Al2InGaP4 (P-42m); GGA-PBEsol; volume 21.5 Å³/atom
H-LaBO3 (P21/m); GGA-PBE; volume 13.1 Å³/atom [measured: volume = 12.86 Å³/atom (diffraction)]
K2TaNbO6 (Fm-3m); SevenNet-0+D3(BJ) (machine-learned potential); volume 13.0 Å³/atom
MnCdV2O7 (C2); MACE-MPA-0 (machine-learned potential); volume 14.2 Å³/atom